Within PBE+U, Sr3Ru2MnO9 (space group P63mc) is found to have a largest local magnetic moment (spin contribution) of 4.260 μ_B.
ordered Si0.5Ge0.5O2 (space group P-421m) was studied in MACE-MPA-0 (machine-learned potential), where its E_form equals -2.27 eV atom⁻¹.
In experiments on ZrO2 (tetragonal, P42/nmc), the refractive index is 2.05 (film, visible region, approximate). In experiments on unstrained ZrO2 (phase not stated), the size of the birefringence is 0.07. In experiments on unstrained ZrO2 (tetragonal, P42/nmc), the electronic permittivity is 4.9 (average over directions). Within DFT-PBE, t-ZrO2 (-1% (001) biaxial strain) is found to have a lowest ω_opt(Γ) (< 0 if imaginary) of 94.65 cm-1, an orientationally averaged electronic relative permittivity ε_r,∞ of 5.469, an orientationally averaged refractive index in the long-wavelength limit of 2.339 and an optical birefringence (extraordinary minus ordinary) of -0.134.
Sn2STe (space group Pm) (+1.5% biaxial strain in the (010) plane, other dimensions held) was studied in DFT-PBEsol, where its mean nearest-neighbor separation equals 2.765 Å, its shortest center-to-vertex distance in the S coordination polyhedron equals 2.627 Å and its longest S–X distance (X = first-shell neighbor) equals 2.726 Å.
PtAg2Ir3 (space group P4mm) was studied in PET-OMat-S (machine-learned potential), where its Hill shear modulus equals 84.64 GPa, its modulus of elasticity (Hill average) equals 221.5 GPa, its elastic constant C11 equals 390.0 GPa, its elastic constant C12 equals 101.8 GPa, its elastic constant C13 equals 134.7 GPa and its elastic constant C33 equals 240.8 GPa.
Zr8C3N5 (space group Cm) was studied in DFT-PBEsol, where its density of states within about 0.4 eV of the Fermi energy equals 0.271 states/eV per atom.
ZnCu2SnO4 (space group P4mm) (pressure: 4.5 GPa) was studied in rev-vdW-DF2, where its unit-cell edge length a equals 3.821 Å, its cell length c equals 6.778 Å, its density ρ equals 6.297 g/cm3, its mean nearest-neighbor separation equals 1.990 Å, its shortest center-to-vertex distance in the Cu coordination polyhedron equals 1.932 Å and its longest Cu–X distance (X = first-shell neighbor) equals 1.940 Å.
AuScSeTe (space group P3m1) (at 2 GPa) was studied in DFT-PBE, where its unit-cell edge length a equals 4.388 Å, its cell length c equals 6.636 Å, its density ρ equals 6.732 g/cm3, its mean nearest-neighbor separation equals 2.642 Å and its average distance from the Sc site to its 4 nearest neighbors equals 2.755 Å.
Within PBE0@PBE, InAlAsP (space group Pmm2) is found to have a theoretical energy gap of 2.24 eV.
In the lab, unstrained BaFe2As2 (phase not stated) shows a band gap of 0 eV (a metal, no gap). Within DFT-PBEsol, tetragonal BaFe2As2 (uniaxial strain ε = +1.6% along [001]) is found to have a theoretical energy gap of 0.00 eV.
Within DFT-PBE, Cu2GaAlO4 (space group P2/m) is found to have a lowest ω_opt(Γ) (< 0 if imaginary) of 89.46 cm-1 and an orientationally averaged electronic relative permittivity ε_r,∞ of 5.632.
LaNi2Ge2 (space group I4/mmm) (at 8 GPa) was studied in RPBE, where its density of states within about 0.2 eV of the Fermi energy equals 0.744 states/eV per atom.
When unstrained TaNO (C2/m) is measured, the smallest direct gap is 2.59 eV (powder, optical). Within DFT-PBEsol, gamma-TaNO (uniaxial strain ε = +2.25% along [010]) is found to have a theoretical minimum vertical band gap of 2.303 eV.
Within optB88-vdW, ZnSiO3 (space group Pmn21) (remark: doubtful) is found to have a harmonic mean of the directional hole effective masses of 2.629 m₀.
Within TPSS, a freestanding sheet of ordered As2S1.5Se1.5 (remark: doubtful: it includes the strain energy of another functional's geometry) is found to have an E_form of -0.10 eV atom⁻¹.
Within DFT-PBEsol, GeZn2O3 (space group P3m1) is found to have a theoretical energy gap of 0.42 eV.
In experiments on HfRhGe (P-62m), a = 6.591, c = 3.882 Å (X-ray powder diffraction). Within DFT (r2SCAN), HfRhGe (space group P-62m) is found to have a unit-cell edge length a of 6.569 Å, a cell length c of 3.913 Å, a density ρ of 12.06 g/cm3, a mean nearest-neighbor separation of 2.603 Å, a shortest center-to-vertex distance in the Ge coordination polyhedron of 2.516 Å and a longest Ge–X distance (X = first-shell neighbor) of 2.798 Å.
Within DFT-PBE, In4Al3P3As4 (space group R3m) (+0.5% biaxial strain in the (0001) plane) (remark: doubtful: the gap is so narrow that the bands may be inverted) is found to have a harmonic mean of the directional hole effective masses of 0.104 m₀.
In2TlAlSb4 (space group P-4m2) was studied in MACE-MPA-0 (machine-learned potential), where its bulk modulus B_0 equals 42 GPa.
Ni6GaSn (space group P-6m2) was studied in DFT-PBEsol (remark: doubtful), where its density of states within about 0.2 eV of the Fermi energy equals 0.840 states/eV per atom.
Ba2HfZrO6 (space group P4/mmm) (uniaxial strain ε = +4.5% along [100]) was studied in DFT-PBE, where its theoretical energy gap equals 3.01 eV.
ZrTi2N3 (space group I4/mmm) was studied in optB86b-vdW, where its average volume per atom equals 10.5 A^3/atom.
Experiment gives NiB (Cmcm) a = 2.93 Å (oC8, on the paper's own axes) and a density of 7.13 g/cm³ (CrB type). Within DFT-PBE, CrB-type NiB is found to have a unit-cell edge length a of 2.948 Å, a b of 7.361 Å, a cell length c of 2.983 Å, a density ρ of 7.132 g/cm3 and a mean nearest-neighbor separation of 1.947 Å.
Al2AsBi (space group R3m) (same cell size and shape as Al2AsSb) was studied in PET-OMAD-S (machine-learned potential) (remark: without LO-TO splitting), where its ω_max(Γ) equals 360 cm-1.